{"compound": "Ti4C2PSe", "space_group": "P-6m2", "system": "point defect P(Se)^0, pure-element reservoirs, 32-atom supercell", "method": "DFT-PBEsol", "formation energy [eV]": 0.4}
{"compound": "BaCa2Mg2In2", "space_group": "R-3m", "system": "Sn substituting for In, 1 in 8", "method": "DFT-HSE06", "density of states within about 0.4 eV of the Fermi level [states/eV per atom]": 0.342}
{"compound": "AuSn5P4 (100) surface", "space_group": "I4/mmm", "system": "7.8 Å thin film", "method": "rev-vdW-DF2", "density of states within about 0.2 eV of the Fermi level [states/eV per atom]": 0.376}
{"compound": "AgCuIn2Se4", "space_group": "I-42m", "system": "(100) surface, 11.8 Å film", "method": "PET-OMAD-S (machine-learned potential)", "surface energy [J/m2]": 0.8}
{"compound": "AuAgBiSe3", "space_group": "P21/m", "system": "(010) surface, 8.2 Å film", "method": "DFT-PBEsol", "surface energy [J/m2]": 0.2}
{"compound": "Ge8Ru2AsP7", "space_group": "P1", "system": "close dopant pair", "method": "DFT-r2SCAN", "remark": "doubtful: the reference from which the result counts may be unsound", "interaction energy of the pair (negative for attraction) [eV]": 0.002}
{"compound": "MoIr", "system": "slab model of the (110) surface, around 10 Å thick, {100} surface in the parent cubic setting", "method": "DFT-PBEsol", "work function [eV]": 4.7}
{"compound": "SrAl4O7", "space_group": "C2/c", "system": "point defect Se(Al) (site 1 of 2), 1 out of 8", "method": "BEEF-vdW", "net spin moment of the cell [μB]": 1, "largest spin moment on one atom [μB]": 0.403}
{"compound": "Y3MoO6", "space_group": "R-3", "method": "DFT-PBEsol", "bulk modulus [GPa]": 160}
{"compound": "Sc2S3", "space_group": "P-1", "system": "Sb substituting for S (site 2 of 6), 1 in 24", "method": "HISS", "calculated widest gap near the Fermi level [eV]": 1.116, "calculated gap between filled and empty levels [eV]": 1.116, "net spin moment of the cell [μB]": 1, "largest spin moment on one atom [μB]": 0.397, "observed": "undoped Sc2S3 (Fddd): band gap = 2.53 eV (powder, diffuse reflection spectroscopy)"}
{"compound": "RhNi3Se8", "space_group": "P-3m1", "method": "DFT-HSE06", "density of states within about 0.4 eV of the Fermi level [states/eV per atom]": 0.215}
{"compound": "Ru2RhNi2Al5", "space_group": "P4mm", "method": "DFT-r2SCAN", "lattice constant a [Å]": 2.971, "lattice constant c [Å]": 14.37}